Q: What does PBEsol+D3(BJ) give for trigonal SnZn₄MgO₆ [P3m1, No. 156] (remark: doubtful: it includes the strain energy of another functional's geometry)?
A: The heat of formation is -1.58 eV/atom.

In experiments on WPbO4 (P21/c), the optical gap is 3.75 eV (6 K, exciton band from reflectance with Kramers-Kronig analysis).
Task: estimate the PBEsol result for raspite-type WPbO₄.
Answer: calculated minimum direct band gap 2.575 eV

When unstrained NbPb2ScO6 (alloy, Pm-3m) is measured, the band gap is 3.2 eV (optical absorption edge).
Task: estimate the rVV10 result for orthorhombic NbPb₂ScO₆ [Amm2, No. 38] (-4.5% biaxial strain in the (100) plane).
Answer: calculated minimum direct band gap 2.674 eV

Q: What does LDA give for Ba2ZnOsO6 [Fm-3m] (at 3 GPa)?
A: The total magnetic moment per atom is 0.16 μ_B/atom.

Task: estimate the PBE result for tetragonal ordered Ga₀.₇₅Al₀.₂₅P [P4̄m2, No. 115].
Answer: C33 125.4 GPa, C44 63.34 GPa, VRH Poisson's ratio 0.236, Vickers hardness (empirical model) 7.591 GPa, longitudinal sound speed in the polycrystalline material 6.370 km/s and vt (polycrystal) 3.745 km/s

Task: estimate the PBE result for rhombohedral Cd₆AgAu [R3̄m, No. 166].
Answer: calculated density 9.789 g cm⁻³, average nearest-neighbor distance ⟨dNN⟩ 2.976 Å, lattice constant a 4.903 Å, c 23.94 Å and average Cd-site bond length (first coordination sphere) 3.175 Å

Task: estimate the PBEsol result for monoclinic Rb₂O₆BrCl [Cm, No. 8].
Answer: calculated density 3.630 g cm⁻³, average nearest-neighbor distance ⟨dNN⟩ 1.873 Å, lattice constant a 6.477 Å, b 6.081 Å, c 8.914 Å and β (conventional cell) 95.11 °

Q: What does PBEsol give for a sheet of PtS2 (on the lattice of PtSe2)?
A: The wavenumber of the lowest-lying optical phonon at the Brillouin zone centre (negative if imaginary) is 278.8 cm^-1.

Task: estimate the SevenNet-l3i5 (machine-learned potential) result for tetragonal Cu₂NiIr [P4mm, No. 99].
Answer: C44 84.78 GPa, VRH Poisson's ratio 0.331, longitudinal sound speed in the polycrystalline material 4.229 km/s, vt (polycrystal) 2.128 km/s and Debye temperature from elastic constants 305.9 K

Task: estimate the PBEsol result for orthorhombic Cr₃Mo [Cmmm, No. 65] (+3% uniaxial strain along [010]).
Answer: volume 12.4 Å³/atom

Experiment gives In0.5Ga0.5N (alloy, wurtzite, P63mc) a band gap of 1.75 eV (film, 295 K, optical absorption).
Task: estimate the HSE06@PBE result for tetragonal ordered In₀.₅Ga₀.₅N [P4̄m2, No. 115].
Answer: calculated bandgap 1.15 eV

When NbFe6Ge6 (P6/mmm) is measured, the ordered moment is 2.05 μB (for Fe, 2 K, powder neutron diffraction).
Task: estimate the r2SCAN+rVV10 result for NbFe6Ge6 [P6/mmm] (spins ferromagnetic).
Answer: N(E) within ~0.4 eV of EF 0.451 states/eV per atom, DOS spin polarization near EF -38.04 % and max. atomic spin moment ms 2.496 Bohr magnetons

Q: What does GFN1-xTB (tight binding) give for 1T-TiSe₂ (at 4 GPa) (remark: doubtful: it relaxed to a cell whose proportions differ from the given one's by over 8%)?
A: The N(E) within ~0.2 eV of EF is 0.725 states/eV per atom and the average Fermi velocity is 1.052 10⁵ m/s.

Q: What does r2SCAN give for HgZnTe2 [R3m]?
A: The calculated bandgap is 0.37 eV.

Q: What does PBEsol give for wurtzite MgSe?
A: The static dielectric constant κ is 7.3.

Q: What does PBE give for monoclinic GeSi₂O₆ [C2, No. 5] (+3.6% biaxial strain in the (010) plane, other dimensions held)?
A: The average nearest-neighbor distance ⟨dNN⟩ is 1.658 Å, the minimum first-shell distance around Si is 1.639 Å and the largest Si–ligand distance in the first coordination shell is 1.650 Å.